Benchmark for C5H5BBrNO2 (P21/c)

Volume. Calculations give 11 Å³/atom with r²SCAN+rVV10. Measurements give 12.01 Å³/atom (295 K, diffraction) and 11.58 Å³/atom (120 K, diffraction).